First-principles data

rock-salt TiN by DFT-PBEsol (remark: without LO-TO splitting) -> highest-frequency Γ mode without LO–TO splitting 536 cm⁻¹
AuCu3-type ScIn3, -2.4% strain applied along the [111] axis by DFT-PBEsol (remark: without LO-TO splitting) -> highest-frequency Γ mode without LO–TO splitting 203 cm⁻¹
SiC (P63/mmc, #194), +1% strain applied along the [11-20] axis by DFT-PBE (remark: without LO-TO splitting) -> highest-frequency Γ mode without LO–TO splitting 759 cm⁻¹; vs lab value: unstrained SiC (3C (zinc blende), F-43m): highest zone-centre phonon = 797.5 cm⁻¹ (292 K, FTIR reflectance)
KB2C6 (Amm2, #38) by PET-OMat-S (machine-learned potential) (remark: without LO-TO splitting) -> highest-frequency Γ mode without LO–TO splitting 1331 cm⁻¹
HgZn3S4 (P-4m2) by DFT-PBEsol (remark: without LO-TO splitting) -> highest-frequency Γ mode without LO–TO splitting 320 cm⁻¹
ordered Ge0.25Si0.75O2 (Pmmm, #47), shear strain of +1.5% between the [001] and [100] directions by rigid-ion Morse (force field) (remark: without LO-TO splitting) -> highest-frequency Γ mode without LO–TO splitting 1023 cm⁻¹
cubic AlP by DFT (LDA) (remark: without LO-TO splitting) -> highest-frequency Γ mode without LO–TO splitting 441 cm⁻¹; vs lab value: zone-centre TO phonon = 439.4 cm⁻¹ (zincblende, single crystal)
WC-type WN, +3.6% strain applied along the [1-100] axis by DFT-r2SCAN (remark: without LO-TO splitting) -> highest-frequency Γ mode without LO–TO splitting 477 cm⁻¹
ordered InP0.25As0.5Sb0.25 (P3m1, #156) by DFT-r2SCAN (remark: without LO-TO splitting) -> highest-frequency Γ mode without LO–TO splitting 305 cm⁻¹
TiMo (Cmmm, #65), shear strain of +2.4% between the [100] and [010] directions by EAM (force field) (remark: doubtful: it relaxed to a cell whose proportions differ from the given one's by over 8%; without LO-TO splitting) -> highest-frequency Γ mode without LO–TO splitting 294 cm⁻¹
WGe2 (I4/mmm, #139), keeping the WSi2 lattice by DFT-PBE (remark: without LO-TO splitting) -> highest-frequency Γ mode without LO–TO splitting 314 cm⁻¹
LiCdSn (P63/mmc, #194) by PET-OMAD-S (machine-learned potential) (remark: without LO-TO splitting) -> highest-frequency Γ mode without LO–TO splitting 322 cm⁻¹
ordered Si0.5Ge0.5 (R3m, #160) by DFT-PBE (remark: without LO-TO splitting) -> highest-frequency Γ mode without LO–TO splitting 398 cm⁻¹; vs lab value: Si0.5Ge0.5 (diamond-type random alloy, Fd-3m): highest zone-centre phonon = 490 cm⁻¹ (film, 300 K, Raman scattering)
V6PtSi (Pm-3, #200), -1.5% equibiaxial strain in (001) by DFT-PBE (remark: without LO-TO splitting) -> highest-frequency Γ mode without LO–TO splitting 340 cm⁻¹
1T-ZrS2 (P-3m1), on the lattice of ZrSe2 by PBE+D3(BJ) (remark: without LO-TO splitting) -> highest-frequency Γ mode without LO–TO splitting 303 cm⁻¹; vs lab value: unstrained ZrS2 (1T trigonal, P-3m1): highest zone-centre phonon = 334 cm⁻¹ (300 K, micro-Raman spectroscopy)
RuCuCo (Imm2, #44) by PET-OMat-S (machine-learned potential) (remark: without LO-TO splitting) -> highest-frequency Γ mode without LO–TO splitting 258 cm⁻¹
SrB6 (Pm-3m, #221), keeping the LaB6 lattice by DFT-r2SCAN (remark: doubtful: differences from other cells or methods may come from unequal k-meshes, smearings or other settings; without LO-TO splitting) -> highest-frequency Γ mode without LO–TO splitting 1261 cm⁻¹
dhcp Al, +3% equibiaxial strain in (0001) by DFT-PBEsol (remark: without LO-TO splitting) -> highest-frequency Γ mode without LO–TO splitting 337 cm⁻¹
Cd3SSeTe (P3m1) by Stillinger-Weber (force field) (remark: without LO-TO splitting) -> highest-frequency Γ mode without LO–TO splitting 351 cm⁻¹
ordered Mg0.5Hg0.5Se (R3m, #160) by DFT (LDA) (remark: without LO-TO splitting) -> highest-frequency Γ mode without LO–TO splitting 290 cm⁻¹
CaNi2P2 (I4/mmm, #139) by DFT-PBEsol (remark: without LO-TO splitting) -> highest-frequency Γ mode without LO–TO splitting 380 cm⁻¹
Ti2N2O (Cmc21) by DFT (LDA) (remark: without LO-TO splitting) -> highest-frequency Γ mode without LO–TO splitting 900 cm⁻¹
In2GaAl3N6 (P3m1, #156), P = 10 GPa by DFT-PBE (remark: without LO-TO splitting) -> highest-frequency Γ mode without LO–TO splitting 839 cm⁻¹
ordered In0.5Al0.5As0.5Sb0.5 (R3m, #160) by SevenNet-l3i5 (machine-learned potential) (remark: without LO-TO splitting) -> highest-frequency Γ mode without LO–TO splitting 276 cm⁻¹